* NbZr2TiO8 (space group C222): DFT-PBE (remark: doubtful) density of states within about 0.4 eV of the Fermi level 0.310 states/eV per atom, spin polarisation near the Fermi level 38.15 %, largest spin moment on one atom 0.305 μB
* BaSrHf2Au4Bi4 (space group #160), with the lattice vectors of BaSrHf2Pt4Bi4: DFT-PBEsol mean distance to the nearest neighbour 2.848 Å, mean distance from the Au site to its first shell of neighbours 2.852 Å
* ordered InP<sub>0.25</sub>As<sub>0.75</sub> (space group R3m, #160): MACE-MPA-0 (machine-learned potential) bulk modulus 56 GPa
* ordered W<sub>0.5</sub>Mo<sub>0.5</sub>SSe (space group P-3m1, #164), +1% [1-100] uniaxial strain: r2SCAN+D3(BJ) (remark: doubtful) mean electron effective mass 0.71 m_e
* alpha-molybdenum monoboride, +2% (100) biaxial strain: PET-OMAD-S (machine-learned potential) energy relative to the unstrained cell 12.71 meV/atom, mean in-plane stress, positive in tension 9.748 GPa
* GaN (gallium nitride) (space group P-6m2, #187): DFT-PBEsol volume 10.0 Å³/atom; vs experimental value: GaN (P63mc): volume 11.52 Å³/atom (diffraction)
* AlFe<sub>3</sub>B (space group Pm-3m, #221): LAK net magnetic moment 1.40 μB/atom
* TiSi<sub>2</sub>C<sub>3</sub> (space group P3m1, #156): DFT-PBEsol (remark: doubtful) mean electron effective mass 0.87 m_e